Simulation summary

Q: What does PET-OMAD-S (machine-learned potential) give for Zn₄TeSSe₂ (Cm, no. 8)?
A: The polycrystalline shear modulus in the Voigt-Reuss-Hill approximation is 27.15 GPa, the aggregate Young's modulus Y (VRH) is 70.89 GPa, the highest Γ-point phonon frequency of the simulation cell is 298.4 cm-1 and the Zn₂SSe–Zn₂TeSe mixing energy (Cm endmembers as reference) is 20.37 meV/atom.

Task: estimate the PBEsol result for Cs2PdPt2S4 (C2/m).
Answer: polycrystalline shear modulus in the Voigt-Reuss-Hill approximation 9.94 GPa, aggregate Young's modulus Y (VRH) 26.19 GPa, highest Γ-point phonon frequency of the simulation cell 381.3 cm-1, Cs₂Pt₃S₄–Cs₂Pd₃S₄ mixing energy (Fmmm endmembers as reference) -3.787 meV/atom, VRH Poisson's ratio 0.317 and longitudinal sound velocity vl (polycrystalline) 2.435 km/s

Task: estimate the PBE result for Li6CdCl8 (Fm-3m).
Answer: polycrystalline shear modulus in the Voigt-Reuss-Hill approximation 15.78 GPa, aggregate Young's modulus Y (VRH) 39.85 GPa, elastic constant C11 42.61 GPa, elastic constant C12 20.74 GPa, elastic constant C44 20.17 GPa and highest Γ-point phonon frequency of the simulation cell 375.1 cm-1

Task: estimate the PET-MAD-S 1.6 (machine-learned potential) result for Sn₂AuAg₄In₅ (Cm, no. 8).
Answer: polycrystalline shear modulus in the Voigt-Reuss-Hill approximation 13.80 GPa, aggregate Young's modulus Y (VRH) 38.00 GPa, highest Γ-point phonon frequency of the simulation cell 174.1 cm-1, VRH Poisson's ratio 0.377, longitudinal sound velocity vl (polycrystalline) 2.807 km/s and transverse sound velocity vt of the polycrystalline aggregate 1.247 km/s

Q: What does PBE give for β-Sn₃N₄ (remark: doubtful)?
A: The polycrystalline shear modulus in the Voigt-Reuss-Hill approximation is 34.62 GPa, the aggregate Young's modulus Y (VRH) is 93.58 GPa, the elastic constant C11 is 140.2 GPa, the elastic constant C12 is 94.42 GPa, the elastic constant C13 is 61.53 GPa and the elastic constant C33 is 240.2 GPa.
In the lab, Sn3N4 (γ, spinel, Fd-3m) shows a shear modulus of 64 GPa (nanoindentation).

Task: estimate the MACE-MPA-0 (machine-learned potential) result for VW₂Si₆ (Immm, no. 71).
Answer: polycrystalline shear modulus in the Voigt-Reuss-Hill approximation 166.3 GPa, aggregate Young's modulus Y (VRH) 412.7 GPa, VRH Poisson's ratio 0.241, longitudinal sound velocity vl (polycrystalline) 7.747 km/s, transverse sound velocity vt of the polycrystalline aggregate 4.526 km/s and Debye temperature ΘD from the average sound velocity 630.0 K

Task: estimate the LDA result for zinc-blende CuCl (F-43m).
Answer: polycrystalline shear modulus in the Voigt-Reuss-Hill approximation 8.91 GPa, aggregate Young's modulus Y (VRH) 25.67 GPa, elastic constant C11 77.55 GPa, elastic constant C12 67.73 GPa, elastic constant C44 13.28 GPa and VRH Poisson's ratio 0.440
Experimentally, CuCl (F-43m) has a shear modulus of 8.9 GPa, a Young's modulus of 24.8 GPa, a C11 of 47 GPa (sphalerite, 300 K), a C12 of 36.3 GPa (single crystal, 300 K), a C44 of 13.6 GPa (nantokite) and a Poisson's ratio of 0.396 (zincblende, Hill average from single-crystal stiffnesses, ultrasonic pulse).

Q: What does PET-OMat-S (machine-learned potential) give for AlInGa₈Sb₁₀ (Pm, no. 6)?
A: The polycrystalline shear modulus in the Voigt-Reuss-Hill approximation is 27.04 GPa, the aggregate Young's modulus Y (VRH) is 67.05 GPa, the highest Γ-point phonon frequency of the simulation cell is 300.8 cm-1 and the InGa₄Sb₅–AlGa₄Sb₅ mixing energy (R3m endmembers as reference) is -0.345 meV/atom.

Task: estimate the PET-OMat-S (machine-learned potential) result for TaVP₂O₁₀ (Cm, no. 8).
Answer: polycrystalline shear modulus in the Voigt-Reuss-Hill approximation 32.19 GPa, aggregate Young's modulus Y (VRH) 81.44 GPa, highest Γ-point phonon frequency of the simulation cell 1089 cm-1, VPO₅–TaPO₅ mixing energy (C2/m endmembers as reference) 11.20 meV/atom, VRH Poisson's ratio 0.265 and longitudinal sound velocity vl (polycrystalline) 4.933 km/s

Q: What does PET-OMat-S (machine-learned potential) give for Ni₂GeSi (Pmn2₁, no. 31)?
A: The polycrystalline shear modulus in the Voigt-Reuss-Hill approximation is 57.05 GPa, the aggregate Young's modulus Y (VRH) is 151.7 GPa, the VRH Poisson's ratio is 0.330, the longitudinal sound velocity vl (polycrystalline) is 5.648 km/s, the transverse sound velocity vt of the polycrystalline aggregate is 2.847 km/s and the Debye temperature ΘD from the average sound velocity is 405.6 K.

Task: estimate the PBE result for Ga₂Al₂SnO₈ (C2/m, no. 12).
Answer: polycrystalline shear modulus in the Voigt-Reuss-Hill approximation 75.91 GPa, aggregate Young's modulus Y (VRH) 194.5 GPa and VRH Poisson's ratio 0.281

Task: estimate the MACE-MPA-0 (machine-learned potential) result for Pt₄SiGe₃ (Pm, no. 6).
Answer: polycrystalline shear modulus in the Voigt-Reuss-Hill approximation 48.23 GPa, aggregate Young's modulus Y (VRH) 131.1 GPa, highest Γ-point phonon frequency of the simulation cell 338.3 cm-1 and PtSi–PtGe mixing energy (Pnma endmembers as reference) 4.562 meV/atom

Q: What does MACE-MPA-0 (machine-learned potential) give for Li2TaNbN4 (C2/m)?
A: The polycrystalline shear modulus in the Voigt-Reuss-Hill approximation is 91.03 GPa, the aggregate Young's modulus Y (VRH) is 223.4 GPa, the VRH Poisson's ratio is 0.227, the longitudinal sound velocity vl (polycrystalline) is 6.206 km/s, the transverse sound velocity vt of the polycrystalline aggregate is 3.687 km/s and the Debye temperature ΘD from the average sound velocity is 552.4 K.

Q: What does PET-OMat-S (machine-learned potential) give for CdHg₂Zn₂Te₅ (Cm, no. 8)?
A: The polycrystalline shear modulus in the Voigt-Reuss-Hill approximation is 16.25 GPa, the aggregate Young's modulus Y (VRH) is 42.46 GPa, the VRH Poisson's ratio is 0.306, the longitudinal sound velocity vl (polycrystalline) is 3.032 km/s, the transverse sound velocity vt of the polycrystalline aggregate is 1.603 km/s and the Debye temperature ΘD from the average sound velocity is 165.2 K.

Q: What does PET-MAD-S 1.6 (machine-learned potential) give for AuCuIn₈ (C222, no. 21)?
A: The polycrystalline shear modulus in the Voigt-Reuss-Hill approximation is 9.83 GPa, the aggregate Young's modulus Y (VRH) is 27.77 GPa, the VRH Poisson's ratio is 0.413, the longitudinal sound velocity vl (polycrystalline) is 2.833 km/s, the transverse sound velocity vt of the polycrystalline aggregate is 1.092 km/s and the Debye temperature ΘD from the average sound velocity is 128.3 K.

Task: estimate the GFN1-xTB (tight binding) result for In₂Al₂P₃As (Cmm2, no. 35).
Answer: polycrystalline shear modulus in the Voigt-Reuss-Hill approximation 23.16 GPa, aggregate Young's modulus Y (VRH) 62.37 GPa, VRH Poisson's ratio 0.346, Vickers hardness (empirical model) 3.497 GPa, longitudinal sound velocity vl (polycrystalline) 4.992 km/s and transverse sound velocity vt of the polycrystalline aggregate 2.421 km/s

Task: estimate the PET-OMAD-S (machine-learned potential) result for Ga₂Al₂SbP₃ (P3m1, no. 156).
Answer: polycrystalline shear modulus in the Voigt-Reuss-Hill approximation 33.85 GPa, aggregate Young's modulus Y (VRH) 87.28 GPa, elastic constant C11 113.9 GPa, elastic constant C12 53.43 GPa, elastic constant C13 33.49 GPa and elastic constant C33 153.4 GPa

Task: estimate the PET-OMat-S (machine-learned potential) result for CoCuAl (I4mm).
Answer: polycrystalline shear modulus in the Voigt-Reuss-Hill approximation 68.02 GPa, aggregate Young's modulus Y (VRH) 177.6 GPa, elastic constant C11 202.3 GPa, elastic constant C12 127.9 GPa, elastic constant C13 132.9 GPa and elastic constant C33 179.8 GPa

Task: estimate the PBEsol result for In₅Al₃As₂Sb₆ (Pm, no. 6) (remark: doubtful).
Answer: polycrystalline shear modulus in the Voigt-Reuss-Hill approximation 23.42 GPa, aggregate Young's modulus Y (VRH) 60.28 GPa, VRH Poisson's ratio 0.287, Vickers hardness (empirical model) 3.537 GPa, longitudinal sound velocity vl (polycrystalline) 3.887 km/s and transverse sound velocity vt of the polycrystalline aggregate 2.126 km/s

Task: estimate the SevenNet-l3i5+D3(BJ) (machine-learned potential) result for HfZrSeS5 (Pm).
Answer: polycrystalline shear modulus in the Voigt-Reuss-Hill approximation 13.85 GPa, aggregate Young's modulus Y (VRH) 36.08 GPa and VRH Poisson's ratio 0.303

Task: estimate the GFN1-xTB (tight binding) result for In₆AlGaN₈ (Pm, no. 6).
Answer: polycrystalline shear modulus in the Voigt-Reuss-Hill approximation 34.45 GPa, aggregate Young's modulus Y (VRH) 90.52 GPa, highest Γ-point phonon frequency of the simulation cell 485.6 cm-1 and In₃GaN₄–In₃AlN₄ mixing energy (Pm endmembers as reference) -5.415 meV/atom

Q: What does PBEsol give for CsKGeF₆ (P3m1, no. 156)?
A: The polycrystalline shear modulus in the Voigt-Reuss-Hill approximation is 8.85 GPa, the aggregate Young's modulus Y (VRH) is 22.12 GPa, the highest Γ-point phonon frequency of the simulation cell is 575.2 cm-1, the VRH Poisson's ratio is 0.249, the longitudinal sound velocity vl (polycrystalline) is 2.636 km/s and the transverse sound velocity vt of the polycrystalline aggregate is 1.523 km/s.

Task: estimate the PET-MAD-S 1.6 (machine-learned potential) result for Cd₂HgS₂Te (P3m1, no. 156).
Answer: polycrystalline shear modulus in the Voigt-Reuss-Hill approximation 14.90 GPa, aggregate Young's modulus Y (VRH) 40.47 GPa, elastic constant C11 71.88 GPa, elastic constant C12 36.97 GPa, elastic constant C13 32.54 GPa and elastic constant C33 78.93 GPa

Task: estimate the PBEsol result for TaVN₂ (P6̄m2, no. 187).
Answer: polycrystalline shear modulus in the Voigt-Reuss-Hill approximation 256.1 GPa, aggregate Young's modulus Y (VRH) 619.6 GPa, elastic constant C11 651.7 GPa, elastic constant C12 203.3 GPa, elastic constant C13 153.5 GPa and elastic constant C33 894.6 GPa